How well do first-principles methods describe Re2C (P63/mmc)?

Lattice constant a: calculated: optB88-vdW 2.866 Å; r²SCAN+D3 2.838 Å; MS2 2.832 Å; rVV10 2.883 Å; PBE0 2.836 Å; DFT-r2SCAN 2.847 Å; DFT-HSE06 2.834 Å; DFT (LDA) 2.82 Å; vdW-DF-cx 2.841 Å; RPBE 2.868 Å; DFT-PBE 2.858 Å; HSEsol 2.821 Å; DFT-PBEsol 2.839 Å; r²SCAN+rVV10 2.84 Å | expt.: 2.842 Å (powder XRD)
Bulk modulus: calculated: DFT-r2SCAN 425 GPa; revPBE+D3 428 GPa; DFT-PBE 402 GPa; PET-OMat, Reuss's bound at 300 K, on a structure that the potential relaxed and DFT didn't 369 GPa; PBEsol, Reuss's bound at 300 K, on the crystal relaxed again in that 417 GPa; vdW-DF2 335 GPa; DFT (LDA) 446 GPa; PBE0 452 GPa; PBE+D3 421 GPa; r²SCAN0 466 GPa; DFT-PBEsol 430 GPa; DFT-HSE06 450 GPa; r²SCAN+D3 434 GPa; BEEF-vdW 393 GPa | expt.: 375 GPa (single crystal, single-crystal XRD under compression); 405 GPa (powder XRD under compression)
Lattice constant c: calculated: optB86b-vdW 9.869 Å; vdW-DF-cx 9.846 Å; DFT-r2SCAN 9.844 Å; PBE0 9.785 Å; r²SCAN+rVV10 9.834 Å; r²SCAN+D4 9.835 Å; DFT-PBE 9.897 Å; DFT-HSE06 9.788 Å; DFT (LDA) 9.779 Å; rev-vdW-DF2 9.87 Å; DFT-PBEsol 9.832 Å; BEEF-vdW 9.898 Å; vdW-DF3-opt2 9.865 Å; r²SCANh 9.805 Å | expt.: 9.858 Å (powder XRD)